Ge4S2SeTe in Pm | rVV10 | V/N 25.0 Å³ per atom
MgSn3O4 in Amm2 | PET-OMat-S+D3(BJ) (machine-learned potential) | V/N 17.1 Å³ per atom
Ta7HfC5 in R3m | DFT-PBEsol | V/N 13.1 Å³ per atom
Ti2SiSn in Pmn21 | PET-MAD-S 1.6 (machine-learned potential) | V/N 17.7 Å³ per atom
TiZr3O8 in I-42m | MACE-MPA-0 (machine-learned potential) | V/N 11.5 Å³ per atom
Al3RhCo2 in P-3m1 | SevenNet-0 (machine-learned potential) | V/N 12.4 Å³ per atom
Zn4MgS5 in Imm2 | PET-OMat-S (machine-learned potential) | V/N 20.8 Å³ per atom
D03 AlFe3 | EAM (force field) | V/N 12.5 Å³ per atom
LiNbO3 in C2/c | MACE-MPA-0+D3(BJ) (machine-learned potential) | V/N 12.1 Å³ per atom [experiment: LiNbO3 (R3c): volume 10.63 Å³/atom (293 K, diffraction)]
Hf3ZrO8 in C222 | MACE-MPA-0 (machine-learned potential) | V/N 14.4 Å³ per atom
Sn2Si3Ge5 in C2 | GFN1-xTB (tight binding) | V/N 24.7 Å³ per atom
Zn4Li4AsP3 in P-43m | DFT-PBEsol | V/N 15.6 Å³ per atom
In5As3Sb2 in R3m | MACE-MPA-0+D3(BJ) (machine-learned potential) | V/N 31.1 Å³ per atom
PtIrSi2 in Pmn21 | PET-MAD-S 1.6 (machine-learned potential) | V/N 14.6 Å³ per atom
BiNaO2 in P21/m | SevenNet-0 (machine-learned potential) | V/N 17.6 Å³ per atom [experiment: BiNaO2 (C2/c): volume 15.60 Å³/atom (diffraction)]
MoTi3ZrHfN6 in Cm | PET-OMat-S (machine-learned potential) | V/N 10.5 Å³ per atom
Zr in Fm-3m | DFT-PBEsol | V/N 22.3 Å³ per atom [experiment: Zr (Im-3m): volume 23.72 Å³/atom (diffraction)]
Cu2As in P4/nmm | DFT-PBE | V/N 14.5 Å³ per atom [experiment: volume 14.21 Å³/atom (diffraction)]
MnP-type NiGe | PET-MAD-S 1.6 (machine-learned potential) | V/N 13.3 Å³ per atom [experiment: volume 13.40 Å³/atom (diffraction)]
Ga2Al4Tl6S3Se9 in Cm | r²SCAN+D3(BJ) | V/N 27.0 Å³ per atom
In4Se3 in Pnnm | SevenNet-0 (machine-learned potential) (remark: doubtful: it relaxed to a cell whose proportions differ from the given one's by over 8%) | V/N 29.4 Å³ per atom
CrV2Cs3F12 in Amm2 | DFT-PBEsol | V/N 17.2 Å³ per atom
SnCuO2 in P4mm | rev-vdW-DF2 | V/N 16.0 Å³ per atom
Al4TeSeS2 in Pm | DFT (LDA) | V/N 25.0 Å³ per atom
Ga7P4Sb3 in R3 | r²SCAN+SOC | V/N 23.5 Å³ per atom
cubic GaP | optB88-vdW | V/N 21.3 Å³ per atom [experiment: volume 20.24 Å³/atom (diffraction)]
cotunnite-type CaH2 | DFT-PBEsol | V/N 11.4 Å³ per atom [experiment: volume 11.98 Å³/atom (diffraction)]
diamond-cubic Ge | GFN1-xTB (tight binding) | V/N 24.4 Å³ per atom [experiment: volume 22.64 Å³/atom (298 K, diffraction)]
HgCdSe2 in P3m1 | PET-OMat-S (machine-learned potential) | V/N 30.4 Å³ per atom
LaPt5 in Cmmm | SevenNet-l3i5 (machine-learned potential) | V/N 19.1 Å³ per atom [experiment: LaPt5 (P6/mmm): volume 18.42 Å³/atom (diffraction)]
cubic perovskite SnBaO3 | DFT-r2SCAN | V/N 14.1 Å³ per atom [experiment: volume 13.87 Å³/atom (diffraction)]
Mg2KAsS in I-4m2 | optB88-vdW | V/N 29.9 Å³ per atom